First-principles data

Sn$_4$S$_3$Se$_5$ in Pm, P substitutional on S (site 1 of 3), 1 in 6
functional: PBE+D3(BJ)
remark: doubtful
substitution energy E$_{sub}$: 1.75 eV

HfTiNb$_2$Ge$_8$ in C222
functional: PBE
formation energy: -0.38 eV/atom

MoSeTe in Cm
functional: rev-vdW-DF2
remark: doubtful
conduction-band effective mass: 0.58 m0

Ge2NBr in Pmn21
functional: rVV10
a-axis lattice constant: 3.512 angstrom
b: 10.69 angstrom
c lattice constant: 4.304 angstrom
volumetric mass density: 4.915 g/cm^3
mean nearest-neighbour (NN) spacing: 2.200 angstrom
mean layer spacing: 10.69 angstrom

orthorhombic TiNiSi in Pnma, (001) facet, 10.4 Å film
functional: PET-OMat-S (machine-learned potential)
specific surface energy: 2.39 J/m2

cubic lithium antimonide, (110) facet, 9.2 Å film
functional: PBE
ionisation energy: 3.74 eV
experiment: Li3Sb (α, Na3As type, P63/mmc): ionisation energy 3.9 eV (photoemissive threshold)

Sc$_2$ZnO$_4$ spinel
functional: HSE06
calculated energy band gap: 4.88 eV

Li2MnO2 in P-3m1, (0001) surface, 15.7 Å film
functional: MACE-MPA-0 (machine-learned potential)
specific surface energy: 0.47 J/m2

Zr3WO8 in P-4m2
functional: PBEsol
V/N: 10.6 Å³ per atom

Ca$_3$CdO$_4$ in Cmmm, P substitutional on O (next to 5 Ca and 1 Cd), 1 in 16
functional: PBEsol
substitution energy E$_{sub}$: 6.92 eV

InAlSb$_2$ in R3m, (11-20) facet, 4.5 Å film
functional: PET-MAD-S 1.6+D3(BJ) (machine-learned potential)
specific surface energy: 0.56 J/m2

PtSeTe in P3m1, sheet, 5 layers
functional: PBE+D3(BJ)
remark: doubtful
vacuum work function: 5.17 eV

Sb2SeTe2 in R3m, sheet, 3 layers
functional: PBE+D3(BJ)
mean nearest-neighbour (NN) spacing: 2.948 angstrom
vertical height h between the lowest and highest atoms: 26.75 angstrom
mean layer spacing: 9.755 angstrom

GeSi2C2Sn in Imm2, (100) surface, 7.8 Å film
functional: r2SCAN
average DOS within approximately ±0.2 eV of the Fermi level: 0.159 states/eV per atom

molybdenum sulfide selenide, sheet
functional: HSE06
remark: doubtful: it includes the strain energy of another functional's geometry
ΔE$_{mix}$ vs. isostructural 2D MoS$_2$ and 2D MoSe$_2$: -1.462 meV per atom

Ca$_4$In$_4$SbAs$_3$ in R3m, neutral Ca-site vacancy (site 2 of 2), 24-atom cell, from the pure elements
functional: PBE
remark: doubtful: it includes the strain energy of another functional's geometry
defect formation energy: 2.55 eV

MgPbO$_2$ in P4mm, sheet, 2 layers
functional: r2SCAN
remark: doubtful
ionisation energy: 4.26 eV

Al$_6$PAs$_2$Sb$_3$ in P3m1
functional: r2SCAN
a-axis lattice constant: 4.168 angstrom
c lattice constant: 20.46 angstrom

Al$_3$AsSb$_2$ in Imm2
functional: LDA
a-axis lattice constant: 4.223 angstrom
b: 12.66 angstrom
c lattice constant: 5.956 angstrom

stishovite (silica) in P4$_2$/mnm, Sb substitutional on Si, 1 in 8
functional: LAK
remark: doubtful: the moment doesn't fit the electron count, so bands are partly filled on this k-mesh
net μ$_{spin}$ per cell: 0.500 μ_B
maximum site-projected spin moment: 0.169 μ_B

SnSi$_4$C$_5$ in P3m1, neutral antisite C on the Si sublattice (site 2 of 4), 40-atom cell, from the pure elements
functional: PET-OMat-S (machine-learned potential)
defect formation energy: 4.31 eV

cubic SrNbO$_3$
functional: PBE
a-axis lattice constant: 4.062 angstrom
volumetric mass density: 5.663 g/cm^3
mean nearest-neighbour (NN) spacing: 2.199 angstrom
avg. distance from Nb to its 6 NNs: 2.031 angstrom
experiment: a = 4.02 Å (cubic perovskite)

VNiSi in F-43m, (110) facet, 7.7 Å film
functional: PBE
electron affinity (EA): 4.81 eV

WRe, (010) film, about 9 Å thick ({110} on the underlying cubic axes), with Mo for the outermost Re
functional: PBE
vacuum work function: 4.73 eV